| Compound | Symmetry | Case | Method | Remark | Result | measured |
|---|---|---|---|---|---|---|
| Pt2Pd3 | I4/mmm | ε_biax = +1% in the (110) plane | DFT (PBEsol) | - | average DOS within approximately ±0.2 eV of the Fermi level 1.915 states/eV per atom; strain energy 1.729 meV/atom; average in-plane stress (σxx + σyy)/2 (tensile > 0) 1.813 GPa | - |
| B2 iron monosilicide | - | - | DFT-LDA | doubtful | average DOS within approximately ±0.2 eV of the Fermi level 0.305 states/eV per atom | - |
| Zr2RuGe | P21/m | - | DFT (PBEsol) | - | average DOS within approximately ±0.2 eV of the Fermi level 0.582 states/eV per atom; isotropic shear modulus μ (Hill approximation) 47.45 GPa; VRH-averaged elastic modulus E 128.3 GPa; Poisson's ratio (Voigt–Reuss–Hill average) 0.351; polycrystalline longitudinal sound velocity 5.079 km s⁻¹; speed of sound (shear waves, polycrystal) 2.430 km s⁻¹ | - |
| LaMg | Imma | - | LAK | - | average DOS within approximately ±0.2 eV of the Fermi level 0.842 states/eV per atom; mean magnitude of the group velocity on the Fermi surface 3.718 10⁵ m/s | - |
| C5Ge2Si3 | R3m | - | r2SCAN meta-GGA | - | average DOS within approximately ±0.2 eV of the Fermi level 0.211 states/eV per atom | - |
| CaLu2Au3 | P4/mmm | - | SCAN+rVV10 | - | average DOS within approximately ±0.2 eV of the Fermi level 0.521 states/eV per atom | - |
| GaAl4P4Bi | R3m | - | PBEsol+D3(BJ) | - | average DOS within approximately ±0.2 eV of the Fermi level 0.093 states/eV per atom | - |
| YCo4Ga | F-43m | - | DFT (PBEsol) | - | average DOS within approximately ±0.2 eV of the Fermi level 1.363 states/eV per atom; spin polarization near the Fermi level -58.00 %; largest on-site spin moment 1.114 μB | YCo4Ga (alloy, P6/mmm): ordered moment = 1.6 μB (for Co, 2 K, powder neutron diffraction) |
| Pt2Se3Te | P3m1 | - | r²SCAN+rVV10 | - | average DOS within approximately ±0.2 eV of the Fermi level 0.257 states/eV per atom | - |
| Nb3Rh | Pm-3n | (111) in-plane biaxial strain of +2%, no out-of-plane cell relaxation | DFT (PBEsol) | - | average DOS within approximately ±0.2 eV of the Fermi level 0.788 states/eV per atom; strain energy 19.00 meV/atom; average in-plane stress (σxx + σyy)/2 (tensile > 0) 8.745 GPa | - |
| ZrNb3C3 | R3m | at 4.5 GPa | DFT (PBEsol) | doubtful: the average over energy may be far from the value at the Fermi level itself, and can even change the other way | average DOS within approximately ±0.2 eV of the Fermi level 0.587 states/eV per atom | - |
| Nb3Ag2 | I4/mmm | - | optB88-vdW | - | average DOS within approximately ±0.2 eV of the Fermi level 0.706 states/eV per atom | - |
| WMoPt2 | P4/mmm | at the lattice parameters of WMoRh2 | SOGGA | - | average DOS within approximately ±0.2 eV of the Fermi level 0.961 states/eV per atom | - |
| BaAgC2 | P4/mmm | - | DFT (PBEsol) | - | average DOS within approximately ±0.2 eV of the Fermi level 0.928 states/eV per atom; elastic tensor component C11 184.0 GPa; elastic tensor component C12 75.69 GPa; elastic tensor component C13 35.46 GPa; elastic tensor component C33 103.1 GPa; elastic tensor component C44 30.63 GPa | - |
| HfIrCu2 | P4/mmm | on the lattice of HfIrRh2 | r2SCAN meta-GGA | - | average DOS within approximately ±0.2 eV of the Fermi level 0.676 states/eV per atom; mean magnitude of the group velocity on the Fermi surface 3.746 10⁵ m/s; direction-averaged ωp 4.745 eV; in-plane Drude plasma frequency 5.287 eV; c-axis Drude plasma frequency 3.409 eV; direction-averaged ρλ 10.31 10⁻¹⁶ Ω m² | - |
| NbTi2SiC4 | P3m1 | - | r²SCAN+SOC | - | average DOS within approximately ±0.2 eV of the Fermi level 0.302 states/eV per atom | - |
| MoCuAl4 | I4/mmm | at the lattice parameters of TiCuAl4 | r2SCAN meta-GGA | - | average DOS within approximately ±0.2 eV of the Fermi level 0.149 states/eV per atom; direction-averaged ωp 4.232 eV; in-plane Drude plasma frequency 3.985 eV; c-axis Drude plasma frequency 4.687 eV; direction-averaged ρλ 25.34 10⁻¹⁶ Ω m²; basal-plane ρλ 30.97 10⁻¹⁶ Ω m² | - |
| eta-AuSn4 | Ccce | ε_biax = +0.8% in the (010) plane | HISS+SOC | - | average DOS within approximately ±0.2 eV of the Fermi level 0.376 states/eV per atom; strain energy 0.845 meV/atom; average in-plane stress (σxx + σyy)/2 (tensile > 0) 0.734 GPa | - |
| NbZn | P21/m | - | r²SCAN-L | - | average DOS within approximately ±0.2 eV of the Fermi level 0.644 states/eV per atom | - |
| Mo3Ni2 | C2/m | - | r2SCAN meta-GGA | - | average DOS within approximately ±0.2 eV of the Fermi level 0.505 states/eV per atom | - |
| rock-salt gallium monotelluride | - | ε_biax = +2.25% in the (001) plane | r2SCAN meta-GGA | - | average DOS within approximately ±0.2 eV of the Fermi level 0.432 states/eV per atom; mean magnitude of the group velocity on the Fermi surface 10.27 10⁵ m/s; strain energy 6.544 meV/atom; average in-plane stress (σxx + σyy)/2 (tensile > 0) 1.925 GPa | - |
| Ti3Ag | Pm-3n | - | HSE06 hybrid DFT | - | average DOS within approximately ±0.2 eV of the Fermi level 0.719 states/eV per atom | - |
| Sc4AsSbBi2 | P2/m | - | r2SCAN meta-GGA | - | average DOS within approximately ±0.2 eV of the Fermi level 0.159 states/eV per atom | - |
| TaAl | P4/nmm | on the lattice of WAl | DFT-LDA | - | average DOS within approximately ±0.2 eV of the Fermi level 0.747 states/eV per atom; mean magnitude of the group velocity on the Fermi surface 4.492 10⁵ m/s | - |
| SnGe3 | I-42d | - | DFT-LDA | - | average DOS within approximately ±0.2 eV of the Fermi level 0.025 states/eV per atom | - |
| ScZrN | P-6m2 | ε_biax = +1.5% in the (11-20) plane | AM05 | - | average DOS within approximately ±0.2 eV of the Fermi level 0.381 states/eV per atom; strain energy 5.491 meV/atom; average in-plane stress (σxx + σyy)/2 (tensile > 0) 3.917 GPa | - |
| Sr3Ga2SnGe | Imm2 | - | HSE06 hybrid DFT | - | average DOS within approximately ±0.2 eV of the Fermi level 0.245 states/eV per atom | - |
| Ba2CuO2F2 | I4/mmm | shear strain of +3.6% between the [110] and [001] directions | WC | - | average DOS within approximately ±0.2 eV of the Fermi level 0.109 states/eV per atom; strain energy 1.678 meV/atom; τ_shear 0.957 GPa | - |
| WRu2Cu | Fm-3m | - | DFT (PBEsol) | - | average DOS within approximately ±0.2 eV of the Fermi level 1.067 states/eV per atom; mean magnitude of the group velocity on the Fermi surface 3.146 10⁵ m/s; isotropic shear modulus μ (Hill approximation) 78.78 GPa; VRH-averaged elastic modulus E 216.9 GPa; elastic tensor component C11 328.4 GPa; elastic tensor component C12 275.5 GPa | - |
| Mg4SnSb | P4/mmm | - | vdW-DF2 | doubtful | average DOS within approximately ±0.2 eV of the Fermi level 0.435 states/eV per atom | - |
| Ti2GaO | R3m | - | TM | doubtful: the cell isn't fully relaxed | average DOS within approximately ±0.2 eV of the Fermi level 0.736 states/eV per atom; mean magnitude of the group velocity on the Fermi surface 1.895 10⁵ m/s | - |
| Ta3Al5 | Pmmm | - | LDA+SOC | - | average DOS within approximately ±0.2 eV of the Fermi level 0.498 states/eV per atom | - |